{"formula": "Cu3InO2", "sg": "#166", "case": "magnesium at the copper position (Mg_Cu), 1-in-12 replacement", "xc": "GGA-PBE", "remark": "doubtful", "density of states within about 0.4 eV of the Fermi level [states/eV per atom]": 0.174}
{"formula": "Ag2F5Na3", "sg": "#71", "xc": "SevenNet-0 (machine-learned potential)", "formation energy [eV per atom]": -2.00}
{"formula": "orthorhombic NiGe", "sg": "Pnma", "xc": "r²SCAN", "density of states within about 0.4 eV of the Fermi level [states/eV per atom]": 0.313}
{"formula": "defect chalcopyrite mercury thiogallate", "experimental value": "band gap = 2.79 eV", "xc": "PBE0@PBE", "calculated widest gap near the Fermi level [eV]": 3.175, "calculated gap between filled and empty levels [eV]": 3.175}
{"formula": "(11-20) ordered Cd0.5Hg0.5Te surface", "sg": "#156", "case": "film 4.6 angstroms in thickness", "xc": "GGA-PBEsol", "surface energy [J/m²]": 0.17}
{"formula": "(100) AlCu3In2O6 surface", "sg": "#12", "case": "film 14.1 angstroms in thickness", "xc": "SevenNet-0 (machine-learned potential)", "surface energy [J/m²]": 1.51}
{"formula": "MnBi (manganese bismuth)", "sg": "#194", "case": "(10-10) surface plane, film 14.6 angstroms in thickness", "xc": "r²SCAN", "remark": "doubtful", "spin polarisation near the Fermi level [%]": -10.94}
{"formula": "InLaPt4", "sg": "#119", "case": "neutral lanthanum vacancy defect (Vac_La), 24-atom supercell at +1% equibiaxial strain parallel to (001), pure elements as reservoirs", "xc": "GGA-PBE", "remark": "doubtful: it includes the strain energy of another functional's geometry", "formation energy [eV]": 2.91}
{"formula": "LaOS", "sg": "#64", "case": "nitrogen at the sulfur position (N_S), 12.5% N doping", "xc": "AM05", "remark": "doubtful", "net spin moment of the cell [μB]": 1}
{"formula": "CoCuAl3", "sg": "P3m1", "xc": "SevenNet-l3i5 (machine-learned potential)", "shear modulus (Hill average) [GPa]": 54.70, "Young's modulus (Hill average) [GPa]": 144.1, "elastic constant C11 [GPa]": 205.2, "elastic constant C12 [GPa]": 97.95, "elastic constant C13 [GPa]": 83.01, "elastic constant C33 [GPa]": 246.7}
{"formula": "(100) ordered TiGe0.5Si1.5 surface", "sg": "#5", "case": "film 8.4 angstroms in thickness", "xc": "vdW-DF-cx", "remark": "doubtful: it includes the strain energy of another functional's geometry", "surface energy [J/m²]": 2.05}
{"formula": "Mo6MnFeAl4", "sg": "I4mm", "xc": "DFT-LDA", "density of states within about 0.4 eV of the Fermi level [states/eV per atom]": 0.744, "spin polarisation near the Fermi level [%]": 1.62, "largest spin moment on one atom [μB]": 0.693}
{"formula": "GeRuS", "sg": "#31", "case": "manganese at the ruthenium position (Mn_Ru), 12.5% Mn doping", "xc": "GGA-PBE", "calculated gap between filled and empty levels [eV]": 0.000}
{"formula": "(0001) 4H-silver surface", "sg": "#194", "case": "film 4.8 angstroms in thickness", "experimental value": "Ag (fcc, Fm-3m): work function = 4.3 eV", "xc": "GGA-PBE", "remark": "doubtful: the k-mesh, or the interpolation on it, may be too coarse", "work function [eV]": 4.56}
{"formula": "NiAl7", "sg": "I4/mmm", "xc": "GGA-PBEsol", "elastic constant C33 [GPa]": 181.0, "elastic constant C44 [GPa]": 58.58}
{"formula": "cadmoselite (cadmium selenide)", "case": "(10-10) surface plane, film 14.9 angstroms in thickness", "experimental value": "CdSe (P63mc): electron affinity = 4.95 eV (approximate value)", "xc": "PBE+D3(BJ)", "electron affinity [eV]": 4.59}
{"formula": "(10-10) ordered CdS0.5Se0.5 surface", "sg": "#186", "case": "film 11.0 angstroms in thickness", "xc": "HSE06@PBE", "calculated smallest direct gap [eV]": 1.650}
{"formula": "rhombohedral molybdenum disulphide", "experimental value": "MoS2 (2H, P63/mmc): hole mass = 0.8 m_e (in the basal plane, 20 K, ARPES)", "xc": "PBE+D3(BJ)", "hole mass (harmonic mean over directions) [m_e]": 0.686}
{"formula": "(010) NTiZr surface", "sg": "#65", "case": "film 15.4 angstroms in thickness", "xc": "GGA-PBE", "work function [eV]": 3.31}
{"formula": "AlMo6Pt", "sg": "#200", "case": "neutral molybdenum vacancy defect (Vac_Mo), 32-atom cell, μ_i = μ_i(pure element)", "xc": "GGA-PBEsol", "formation energy [eV]": 3.19}
{"formula": "NaZnSb (sodium zinc antimonide)", "sg": "#129", "case": "copper at the zinc position (Cu_Zn), 1-in-8 replacement", "xc": "DFT-LDA", "density of states within about 0.4 eV of the Fermi level [states/eV per atom]": 0.168}
{"formula": "ScGaO3", "sg": "Pnma", "case": "(001) surface, 5.0 Å film", "xc": "GGA-PBEsol", "electron affinity [eV]": 3.63}
{"formula": "GeMg2O6Ti", "sg": "#146", "xc": "r²SCAN", "volume [Å³ per atom]": 10.0}
{"formula": "MnO", "case": "(110) film, about 9 Å thick, with Cd for the outermost Mn", "xc": "GGA-PBE", "mean distance to the nearest neighbour [Å]": 2.096, "height between the outermost atoms [Å]": 9.441, "distance from a replaced site to the nearest atom of the rest of the film [Å]": 2.514}